Computed values

[MACE-MPA-0 (machine-learned potential)] O₆Pb₂TiZr (I4mm): energy difference ΔE with respect to the Pmm2 ordered configuration = 5.325 meV/atom
[DFT-PBEsol] KZnLaH6 (P3m1), +4.5% shear strain between [0001] and [1-100]: εs = 25.2
[DFT-PBEsol] Se₃SnSr (P6₃/mmc): V/N = 27.3 Å3/atom
[DFT-r2SCAN] Cs2PtI6 (Fm-3m), +2.4% biaxial strain in the (001) plane: V/N = 43.9 Å3/atom [measured: unstrained Cs2PtI6 (Fm-3m): volume = 40.73 Å³/atom (diffraction)]
[GLLB-SC] Mg₅S₆Zn (C2/m): calculated direct gap Eg,dir = 3.799 eV
[PET-OMAD-S (machine-learned potential)] CdMg₂S₄Zn (Pm), +2.25% biaxial strain in the (010) plane: V/N = 22.8 Å3/atom
[DFT-PBEsol] HfNbTi2Si4 (Pmmm): V/N = 15.2 Å3/atom
[GW (G0W0 from LDA)] Al₂AsSb (P4̄m2): calculated energy gap = 1.05 eV
[DFT (LDA)] O₆ScY₃ (R3): electron band mass = 0.69 m₀
[DFT-PBE] wurtzite ZnSe (P63mc): V/N = 23.6 Å3/atom [measured: volume = 22.39 Å³/atom (diffraction)]
[DFT (LDA)] CMo₂ (Pbcn), at 5 GPa: DOS within ~0.4 eV of EF = 0.542 states/eV per atom
[DFT-PBEsol] Ba₂O₆TaTi (Fm3̄m): formation enthalpy = -3.15 eV/atom